{"formula": "Cs2Cu2HfTe4", "sg": "C222, orthorhombic", "xc": "B1WC", "computed band gap [eV]": 1.9}
{"formula": "ordered Hg0.6Zn0.4Se", "sg": "Cm, monoclinic", "xc": "PET-MAD-S 1.6 (machine-learned potential)", "bulk modulus [GPa]": 51}
{"formula": "CaMnSb2", "sg": "P4/nmm", "case": "+3% biaxial strain in the (001) plane, other dimensions held", "xc": "HSE", "remark": "doubtful: the gap is so narrow that the bands may be crossed or inverted", "computed smallest direct gap [eV]": 0.598}
{"formula": "MnAu3Cd", "sg": "P2_1/m, monoclinic", "xc": "GGA-PBEsol", "density of states within about 0.2 eV of the Fermi level [states/eV per atom]": 0.375, "spin polarisation near the Fermi level [%]": -23.28, "largest spin moment on one atom [μB]": 3.980}
{"formula": "BiNi2GaO6", "sg": "R3, rhombohedral", "xc": "HSE", "largest spin moment on one atom [μB]": 1.704}
{"formula": "orthorhombic sodium tetrafluoroborate", "xc": "HSE06@PBE", "computed smallest direct gap [eV]": 10.85}
{"formula": "Au7Co", "sg": "Fm-3m, cubic", "case": "cell parameters taken from Ir7Co", "xc": "r²SCAN", "bulk modulus [GPa]": 416}
{"formula": "ordered KZr0.5Ti0.5O3", "sg": "Cm, monoclinic", "case": "-0.8% axial strain in the [100] direction", "xc": "HSE", "mean electron mass [m_e]": 1.50}
{"formula": "ordered AgAl0.25Ga0.75Te2", "sg": "C2, monoclinic", "xc": "OFR2", "computed band gap [eV]": 0.6}
{"formula": "Ga4AlInN6", "sg": "Cmmm, orthorhombic", "case": "+1.6% axial strain in the [001] direction", "xc": "HISS", "computed smallest direct gap [eV]": 3.533, "energy relative to the unstrained cell [meV/atom]": 1.925, "uniaxial stress, positive in tension [GPa]": 3.921}
{"formula": "BaGa2HfO6", "sg": "P4/mmm", "xc": "r²SCAN", "density [g/cm³]": 8.120, "mean distance to the nearest neighbour [Å]": 2.052, "lattice constant a [Å]": 3.826, "lattice constant c [Å]": 7.703, "mean distance from the Ga site to its 6 nearest neighbours [Å]": 1.933}
{"formula": "Au3Cu7", "sg": "C2/m", "xc": "PET-MAD-S 1.6 (machine-learned potential)", "energy of formation [eV/atom]": 0.0}
{"formula": "wurtzite mercury telluride", "case": "cell parameters taken from CdTe", "xc": "GGA-PBEsol", "shear modulus (Hill average) [GPa]": 13.36, "Young's modulus (Hill average) [GPa]": 36.41, "elastic constant C11 [GPa]": 62.84, "elastic constant C12 [GPa]": 38.66, "elastic constant C13 [GPa]": 29.79, "elastic constant C33 [GPa]": 75.11, "experiment": "unstrained HgTe (F-43m): shear modulus 14.6 GPa (290 K, Hill average from single-crystal stiffnesses), Young's modulus 39.4 GPa (290 K, Hill average from single-crystal stiffnesses)"}
{"formula": "C18H10Se2", "sg": "P2_1/c, monoclinic", "xc": "r2SCAN+D3(BJ)", "lowest optical phonon at the zone centre (negative if imaginary) [cm⁻¹]": 43.54}
{"formula": "CoNi5", "sg": "P4/mmm, tetragonal", "case": "+1.5% isotropic strain within the (001) plane", "xc": "GGA-PBEsol", "net moment [μB/atom]": 0.8}
{"formula": "Ca8Ni3Pb", "sg": "Pm", "case": "on the lattice of Ca8CuNi3", "xc": "r²SCAN", "density of states within about 0.4 eV of the Fermi level [states/eV per atom]": 0.829}
{"formula": "Co2Cu4Al9", "sg": "P-3m1", "xc": "SevenNet-0 (machine-learned potential)", "volume [Å³/atom]": 14}
{"formula": "C4H2N2Te4", "sg": "P2_1/c, monoclinic", "case": "at 4.5 gigapascals", "xc": "LDA", "density of states within about 0.4 eV of the Fermi level [states/eV per atom]": 0.292}
{"formula": "hexagonal ditantalum nitride", "sg": "P-31m, trigonal", "case": "+0.75% isotropic strain within the (0001) plane", "xc": "r²SCAN", "lattice constant a [Å]": 5.330, "lattice constant c [Å]": 4.903, "density [g/cm³]": 15.53, "mean distance to the nearest neighbour [Å]": 2.152, "shortest distance from N to its first shell of neighbours [Å]": 2.148, "longest distance from N to its first shell of neighbours [Å]": 2.168, "experiment": "unstrained Ta2N (P-31m): a = 5.285, c = 4.919 Å; unstrained Ta2N (hexagonal): density 15.8 g/cm³"}
{"formula": "NaTaF6 (sodium hexafluorotantalate)", "sg": "Fm-3m, cubic", "case": "+1% isotropic strain within the (111) plane", "xc": "DD-r2SCANH", "computed smallest direct gap [eV]": 13.07}
{"formula": "InVF6", "sg": "Fm-3m, cubic", "case": "cell parameters taken from LuVF6", "xc": "v2-sregTM", "net moment [μB/atom]": 0.2}
{"formula": "GdMn2Si2", "sg": "I4/mmm", "case": "+1.6% biaxial strain in the (001) plane", "xc": "PBEsol+SOC", "computed band gap [eV]": 0.0}
{"formula": "BiScTe3", "sg": "R3m", "xc": "PET-OMAD-S (machine-learned potential)", "volume [Å³/atom]": 30}
{"formula": "Pd2AgS4", "sg": "P2/m", "xc": "vdW-DF3-opt1", "remark": "doubtful: it includes the strain energy of another functional's geometry", "energy of formation [eV/atom]": -0.3}